## PtNiGeSi (P21), +3% biaxial strain in the (100) plane
WC results
remark: doubtful: it includes the strain energy of another functional's geometry
E_strained − E_unstrained: 6.028 meV per atom

## Cu6AgCo (P4/mmm, tetragonal)
DFT (PBEsol) results
largest local magnetic moment (spin contribution): 1.337 Bohr magnetons

## In (Pm-3m)
optB88-vdW results
calculated band gap Eg: 0.00 eV
measured: In (I4/mmm): band gap 0 eV (a metal, no gap)

## SnPbBi2O6 (R-3, rhombohedral)
HSEsol results
calculated band gap Eg: 2.62 eV

## CsPbBr3 (Amm2)
DFT (PBEsol) results
volume: 39.2 Å³ per atom
measured: CsPbBr3 (Pnma): volume 39.66 Å³/atom (293 K, diffraction)

## HfN (P63/mmc), at 15 GPa
LAK results
volume: 11.2 Å³ per atom
measured: HfN (Fm-3m) at ambient pressure: volume 11.53 Å³/atom (diffraction)

## Sn2Cu3Ag3 (Pmm2, orthorhombic)
DFT (PBEsol) results
remark: doubtful: the k-mesh, or the interpolation on it, may be too coarse
DOS within ~0.2 eV of EF: 0.265 states/eV per atom

## W2ZrN3 (C2/m, monoclinic)
DFT (r2SCAN) results
calculated band gap Eg: 0.00 eV

## In2AuSb2 (P-1, triclinic), -0.75% biaxial strain parallel to (001)
DFT (PBEsol) results
volume: 24.3 Å³ per atom

## ordered Zr0.5Ti0.5O2 (P-4m2, tetragonal)
DFT (r2SCAN) results
calculated lowest direct band-gap energy E_dir: 2.850 eV
measured: Zr0.5Ti0.5O2 (alloy, Pbcn): band gap 3.65 eV (diffuse reflectance at room temperature)

## Mg3NH3 (Pm-3m, cubic)
hybrid DFT (HSE06) results
calculated band gap Eg: 4.39 eV

## BiCo2CuO4 (C2/m, monoclinic), external pressure of 5 GPa
DFT (PBEsol) results
lattice constant a: 12.64 angstrom
cell parameter along the b axis: 2.906 angstrom
c-axis length: 4.790 angstrom
calculated density: 8.652 g/cm³
average nearest-neighbor distance ⟨dNN⟩: 1.951 angstrom
minimum first-shell distance around Cu: 2.134 angstrom

## ordered AlP0.25As0.75 (P-43m, cubic), +1% uniaxial deformation along [001]
DFT (PBEsol) results
remark: doubtful
low-frequency dielectric constant: 11.3

## V3NaO8 (P21/m, monoclinic)
DFT (r2SCAN) results
magnetic moment per atom: 0.00 Bohr magnetons per atom

## MoNbLiO6 (R3, rhombohedral)
DFT (PBE) results
remark: without LO-TO splitting
highest optical phonon frequency at Γ: 920 cm^-1

## 2H-AlN
GW (G₀W₀@PBE) results
calculated band gap Eg: 5.64 eV
measured: band gap 6.0 eV (direct)

## AgScRb2Br6 (P4/mmm, tetragonal), P4/mmm chemical order, 67% hetero-pairs
DFT (PBE) results
calculated band gap Eg: 1.87 eV

## AlB2N3 (Cmc21), at 16 GPa
DFT (PBE) results
calculated lowest direct band-gap energy E_dir: 4.282 eV

## K3B2Nb3O12 (P31m, trigonal), +1.6% biaxial strain parallel to (0001)
DFT (PBEsol) results
calculated lowest direct band-gap energy E_dir: 2.044 eV

## ordered Ge0.5Si0.5O2 (P21, monoclinic)
DFT (PBEsol) results
mean distance between the germanium site and the 4 closest atoms: 1.739 angstrom

## zinc-blende GaAs, +1.5% shear deformation between [110] and [001]
DFT-LDA results
lowest zone-centre optic mode frequency (negative when imaginary): 271.4 cm^-1

## W (Im-3m, cubic)
RPBE results
DOS within ~0.2 eV of EF: 0.453 states/eV per atom
avg. Fermi velocity vF: 8.232 10⁵ m/s

## WVS4 (P-6m2, hexagonal)
PBE+D3(BJ) results
DOS within ~0.2 eV of EF: 0.295 states/eV per atom
spin polarization near EF: -38.44 %
largest local magnetic moment (spin contribution): 0.682 Bohr magnetons

## AuAgCl2 (R3m)
DFT (PBEsol) results
remark: doubtful
calculated density: 6.739 g/cm³